First-principles data

Compound	Symmetry	System	Functional	Remark	Result	experiment
Cs2SeF2Br3Cl	Fmm2	-	DFT-r2SCAN	-	mean high-frequency relative permittivity 3.187; long-wavelength index of refraction (isotropic average) 1.785	-
Heusler TiRu2Al	Fm-3m	-	DFT-PBEsol	-	density of states N(E) averaged over approximately EF ± 0.2 eV 0.911 states/eV per atom; average Fermi velocity 3.430 10⁵ m/s; direction-averaged Drude plasma frequency 4.916 eV; direction-averaged ρλ 7.978 10⁻¹⁶ Ω m²	-
Al2InP3	I-4m2	uniaxial strain ∥ [001]: +1%	WC	-	theoretical energy gap 1.42 eV	-
Mg2BaS3	Immm	-	DFT-r2SCAN	-	E_form -1.91 eV per atom	-
Zn2STe	P3m1	+3% axial strain along [0001] at fixed cross-section	GLLB-SC	-	theoretical energy gap 0.62 eV	unstrained ZnS0.5Te0.5 (alloy): band gap = 2.36 eV
LaPtSbO6	P312	+1.6% biaxial strain in the (0001) plane	DFT-r2SCAN	-	ε(0) 13.6	-
BeCd2ZnTe4	R3m	-	DFT-HSE06	-	lattice parameter a 4.391 Å; unit cell dimension c 43.65 Å; theoretical density 5.533 g/cm³; mean nearest-neighbor separation 2.625 Å; shortest Be–neighbor distance in the first coordination shell 2.420 Å; longest center-to-vertex distance in the Be coordination polyhedron 2.628 Å	-
Al5P2As3	I-4m2	(110) in-plane biaxial strain of +2%, no out-of-plane cell relaxation	DFT (LDA)	-	strain energy 9.220 meV atom⁻¹; direction-averaged in-plane stress σip (positive for tension) 3.319 GPa	-
IrFeSrSe6	P312	-	OFR2	-	magnetic moment 0.16 μB per atom	-
RhNaTe2	R-3m	-	DFT-HSE06	without LO-TO splitting	highest Γ-point phonon frequency 212 cm-1	-
open-framework Si (Si24)	Cmcm	-1.6% uniaxial strain along [010]	DFT-PBEsol	-	volume 21.4 Å³ per atom	unstrained Si (Fd-3m): volume = 20.02 Å³/atom (298 K, diffraction)
ScZn2LiSe4	I-42m	-	HISS	-	electron effective mass 0.31 m_e	-
CdSr2O3	Imm2	-	DFT-HSE06	-	softest optical mode frequency at q = 0 (negative if unstable) -41.93 cm-1	-
KCsH2I4	I422	-	PET-MAD-S 1.6 (machine-learned potential)	-	E_form -0.99 eV per atom	-
Y2C3N6	C2/m	+1.2% biaxial strain in the (001) plane	DFT-PBEsol	without LO-TO splitting	highest Γ-point phonon frequency 2073 cm-1	-
AuRb5I4	I4/mmm	(001) in-plane biaxial strain of +1.5%, no out-of-plane cell relaxation	optPBE-vdW	-	strain energy 1.987 meV atom⁻¹; direction-averaged in-plane stress σip (positive for tension) 0.421 GPa	-
Ga2S2Te	I4_1md	(110) biaxial strain, ε = +1.5%	DFT-r2SCAN	-	lattice parameter a 7.158 Å; unit cell dimension c 10.38 Å; theoretical density 4.137 g/cm³; mean nearest-neighbor separation 2.358 Å; shortest Te–neighbor distance in the first coordination shell 2.562 Å; longest center-to-vertex distance in the Te coordination polyhedron 2.562 Å	-
Al5AsSb4	Imm2	-	PET-OMAD-S+D3(BJ) (machine-learned potential)	without LO-TO splitting	highest Γ-point phonon frequency 347 cm-1	-
Ba3SeTe2	P-3m1	in the Pb3SeTe2 lattice	DFT-PBEsol	-	mean nearest-neighbor separation 3.141 Å; average distance from the Ba site to its 6 nearest neighbors 3.166 Å	-
OI-HfO2	-	-	DFT-PBEsol	-	volume 10.9 Å³ per atom	volume = 11.04 Å³/atom (diffraction)
Fe2As	P4/nmm	-	HSE03	-	volume 14.6 Å³ per atom	volume = 13.10 Å³/atom (diffraction)
Ti4N	Cmmm	-	HSE12s	-	density of states N(E) averaged over approximately EF ± 0.2 eV 0.343 states/eV per atom	-
AuCa2O2Br	R-3m	-	DFT-PBEsol	-	volume 19.4 Å³ per atom	-
CaKP	P4/nmm	-	DFT-PBEsol	-	E_form -0.61 eV per atom	-